Computed values

According to GFN1-xTB (tight binding), zinc-blende AlAs (space group F-43m) has a mean atomic volume of 21.7 Å^3/atom. As measured, it has a volume of 22.67 Å³/atom (diffraction).
At the HSE06@PBE level, a 2D sheet of gallium nitride (GaN) shows an ionization potential (IP) of 6.20 eV.
At the MS2 level, Mg4TeSeS2 (space group Cm) shows an E_f of -1.34 eV per atom.
According to PET-OMat-S (machine-learned potential), Ga6N5P (space group P3m1) (remark: without LO-TO splitting) has a top zone-centre optical mode of 673 cm⁻¹.
According to PET-OMat-S (machine-learned potential), Sn2Si3Ge5 (space group R3m) (-1.5% biaxial strain in the (11-20) plane) has an E(ε) − E(0) of 4.465 meV per atom and a mean in-plane normal stress in the tension-positive convention of -1.948 GPa.
According to PET-OMat-S (machine-learned potential), MnCoNi2 (space group Pmm2) has a mean atomic volume of 11.2 Å^3/atom.
At the PBE level, tetragonal Mn2PdZn (space group P4/mmm, #123) ((001)-plane biaxial strain: +2.4%, cell clamped out of plane) (remark: not the ground state) shows an avg. NN distance rNN of 2.711 Å, a shortest center-to-vertex distance in the Pd coordination polyhedron of 2.725 Å and a d_max from Pd to its first coordination shell of 3.196 Å.
At the PBE level, tetragonal MgZn3O4 (space group I-42m, #121) ((100)-plane biaxial strain: -1.5%) shows an E(ε) − E(0) of 1.926 meV per atom and a mean in-plane normal stress in the tension-positive convention of -1.612 GPa.